SCAN predicts that tetragonal CdCoLa2Mg (P4/mmm, #123) has a calculated energy band gap of 0.00 eV.
PET-OMat-S (machine-learned potential) gives triclinic HgZnGe2P3As (P1, #1) a formation energy of -0.07 eV per atom.
MVS gives Ni3AuSn2 (P63/mmc) a density of electronic states g(E) within roughly 0.4 eV on either side of the Fermi level of 0.505 states/eV per atom.
In the lab, ZrS (P4/nmm) shows a volume of 19.88 Å³/atom (diffraction). MACE-MPA-0 (machine-learned potential) gives hexagonal ZrS (P-62m, #189) an average volume per atom of 19.9 Å^3/atom.